{"formula": "cristobalite-type boron orthophosphate", "sg": "I-4", "case": "+1.5% biaxial strain in the (001) plane", "xc": "r²SCAN", "lowest zone-center optical phonon frequency (negative if imaginary) [cm⁻¹]": 227.9}
{"formula": "ordered NiP₀.₅As₀.₅", "sg": "C2/m", "xc": "MACE-MPA-0 (machine-learned potential)", "remark": "without LO-TO splitting", "highest phonon wavenumber at q = 0 (without LO–TO splitting) [cm⁻¹]": 324}
{"formula": "Ti₂CoCu", "sg": "P4/mmm", "case": "-2% biaxial strain in the (100) plane", "xc": "GGA-PBE", "volume [A^3/atom]": 13.8}
{"formula": "lithium calcium germanate (Li₂CaGeO₄)", "sg": "I-42m", "xc": "rigid-ion Morse (force field)", "volume [A^3/atom]": 11.0, "lab value": "volume 10.89 Å³/atom (diffraction)"}